{"formula": "Mg2SiO4", "sg": "No. 227", "case": "uniaxially strained by -3% along [111]", "xc": "PBEsol+D3(BJ)", "volume per atom [Å³ per atom]": 9.2, "experiment": "unstrained Mg2SiO4 (Fd-3m): volume = 9.36 Å³/atom (diffraction)"}
{"formula": "HfZr2C2", "sg": "C2/m", "xc": "optB88-vdW", "volume per atom [Å³ per atom]": 15.5}
{"formula": "Pd3InSn2", "sg": "No. 65", "xc": "HSE", "volume per atom [Å³ per atom]": 20.3}
{"formula": "Sr4SbBiO", "sg": "No. 107", "xc": "SevenNet-0 (machine-learned potential)", "volume per atom [Å³ per atom]": 32.0}
{"formula": "ScPt2Zn", "sg": "No. 139", "case": "uniaxially strained by -2.25% along [100]", "xc": "MACE-MPA-0 (machine-learned potential)", "volume per atom [Å³ per atom]": 16.0}
{"formula": "Ti6PtPd", "sg": "No. 200", "xc": "r²SCAN", "volume per atom [Å³ per atom]": 15.9}
{"formula": "ZrW2S5Se", "sg": "No. 8", "xc": "rVV10", "volume per atom [Å³ per atom]": 20.7}
{"formula": "TiGe", "sg": "No. 123", "xc": "OFR2", "volume per atom [Å³ per atom]": 15.5}
{"formula": "ZnAs", "sg": "No. 61", "case": "pressurized to 16 GPa", "xc": "GGA-PBEsol", "volume per atom [Å³ per atom]": 16.3, "experiment": "ZnAs (Pbca) at ambient pressure: volume = 19.49 Å³/atom (300 K, diffraction)"}
{"formula": "Cu3Al5", "sg": "No. 10", "xc": "EAM (force field)", "remark": "doubtful: it relaxed to a cell whose proportions differ from the given one's by over 8%", "volume per atom [Å³ per atom]": 15.0}
{"formula": "NaSi", "sg": "P3m1", "xc": "vdW-DF-cx", "volume per atom [Å³ per atom]": 26.4, "experiment": "NaSi (C2/c): volume = 24.23 Å³/atom (293 K, diffraction)"}
{"formula": "TiTaCu", "sg": "No. 129", "xc": "EAM (force field)", "volume per atom [Å³ per atom]": 16.2}
{"formula": "Sc2AgC", "sg": "No. 166", "xc": "HISS", "remark": "doubtful: it relaxed to a cell whose proportions differ from the given one's by over 8%", "volume per atom [Å³ per atom]": 17.6}
{"formula": "Mg3Sb2O8", "sg": "No. 166", "xc": "GGA-PBEsol", "volume per atom [Å³ per atom]": 12.0}
{"formula": "In7As5Sb2", "sg": "No. 119", "xc": "r²SCAN", "volume per atom [Å³ per atom]": 30.4}
{"formula": "Nb3Mo2", "sg": "No. 139", "xc": "r2SCAN+D3(BJ)", "volume per atom [Å³ per atom]": 16.7}